| Formula | Symmetry | System | Theory | Remark | Calculated band gap [eV] | observed |
|---|---|---|---|---|---|---|
| ordered W₀.₅Mo₀.₅Pt | I4/mmm | - | DFT-r2SCAN | - | 0.00 | - |
| ordered Hf₀.₂₅Zr₀.₇₅S₀.₂₅Te₁.₇₅ | P3m1 | - | DFT-HSE06 | - | 0.00 | - |
| ordered K₀.₅Na₀.₅CaClBr₂ | Amm2 | - | DFT-HSE06 | - | 5.66 | - |
| strontium bismuth oxide (Sr₄Bi₂O) | I4/mmm | - | HSEsol | - | 1.36 | - |
| RbK2F3 | Immm | - | DFT-HSE06 | - | 6.97 | - |
| Lu₂Ge₂O₇ | C2/m | - | HISS | - | 6.84 | - |
| Be2SbN3 | Cmc21 | at 10 GPa | DFT-HSE06 | - | 3.37 | - |
| InOF | P2₁/c | - | DFT-HSE06 | doubtful | 2.78 | - |
| TiPt2S3Se3 | P3m1 | - | PBEsol+DMFT | - | 0.00 | - |
| AlGaBP₃ | P3m1 | -0.75% biaxial strain in the (0001) plane | GW (G0W0@HSE06) | - | 1.84 | - |
| Cu2Se | Pn-3m | - | BLYP | - | 1.49 | Cu2Se (α, Fm-3m): band gap 1.25 eV |
| Y₂CuIn intermetallic | Fm3̄m | - | HISS | - | 0.00 | - |
| HSbS₂ | C2/m | - | DD-r²SCANH | - | 2.20 | - |
| alpha-PbO₂ | - | -1% uniaxial strain along [100] | HSE12+SOC | - | 0.84 | unstrained PbO2 (β, P42/mnm): optical gap 1.7 eV |
| yttrium rhenium gallium carbide (YRe₂Ga₂C) | P4/mmm | on the lattice of YMn2Ga2C | DFT-HSE06 | - | 0.00 | - |
| Mg₃O₂Se | Cc | - | mBJ | - | 3.56 | - |
| Mn | R-3m | +2% biaxial strain in the (0001) plane, other dimensions held | DFT (LDA) | - | 0.00 | unstrained Mn (P4132): band gap 0 eV (a metal, no gap) |
| titanium platinum silicide (TiPtSi) | F4̄3m | at 2 GPa | WC | - | 0.93 | - |
| SrInGaSnO6 | R3 | - | DFT-PBEsol | - | 1.63 | - |
| Pt₃TeSe₅ | R3 | - | HSE06+D3(BJ) | - | 0.00 | - |
| CdGeBr₆ | R3̄ | - | DFT-PBEsol | - | 0.59 | - |
| lead mercury zinc sulfide (PbHg₂ZnS₄) | I4̄2m | - | DFT-HSE06 | - | 1.41 | - |
| GaCd₂NaSeS₃ | Cm | - | DFT-r2SCAN | - | 2.03 | - |
| TaCo2B2 | I4/mmm | -0.75% biaxial strain in the (110) plane | DFT-HSE06 | - | 0.00 | - |